Q: What does SevenNet-l3i5 (machine-learned potential) give for Al8N4As3P (space group Cm, no. 8)?
A: The average volume per atom is 15.3 Å3/atom.

Task: estimate the r2SCAN+SOC result for Zr_Ta in Ti3TaIn2C2 (space group P3m1, no. 156) (1 of 4 replaced) (remark: doubtful: it includes the strain energy of another functional's geometry).
Answer: ΔE_sub -0.35 eV

Q: What does DFT (r2SCAN) give for Co substituting for Ta in α-Ta2C (space group P-3m1) (1 in 18)?
A: The length of lattice vector a is 3.094 Å, the c is 4.919 Å, the average bond length at the dopant site (3 nearest neighbors) is 2.093 Å and the volume change per atom is -1.475 %.

Task: estimate the DFT-PBEsol result for V_P^{0} in CeNi2P2 (space group I4/mmm, no. 139) (25 atoms/cell) (remark: doubtful: the average over energy may be far from the value at the Fermi level itself, and can even change the other way).
Answer: near-Fermi-level density of states (DOS, window half-width ≈ 0.4 eV) 1.581 states/eV per atom

Task: estimate the DFT (r2SCAN) result for F substituting for O (site 1 of 3) in Sr2GeO4 (space group Ama2) (1 in 24).
Answer: net μ_spin per cell 1 μB and maximum site-projected spin moment 0.228 μB

Q: What does r2SCAN+rVV10 give for V6CrRu5 (space group Immm, no. 71)?
A: The average volume per atom is 13.0 Å3/atom.

Q: What does PET-OMat-S (machine-learned potential) give for tetratantalum hafnium pentacarbide (HfTa4C5) (space group I4/mmm, no. 139)?
A: The G_Hill is 185.5 GPa, the Hill-averaged Young's modulus is 460.0 GPa, the c11 is 531.1 GPa, the c12 is 224.9 GPa, the c13 is 125.9 GPa and the c33 is 635.8 GPa.
In experiments on Ta0.8Hf0.2C (alloy, Fm-3m), the Young's modulus is 484 GPa (nanoindentation).

Q: What does r2SCAN+D3(BJ)-ATM give for Sb_Cu in copper molybdate-III (1 of 4 replaced) (remark: not the ground state; doubtful: it includes the strain energy of another functional's geometry)?
A: The ΔE_sub is -1.10 eV.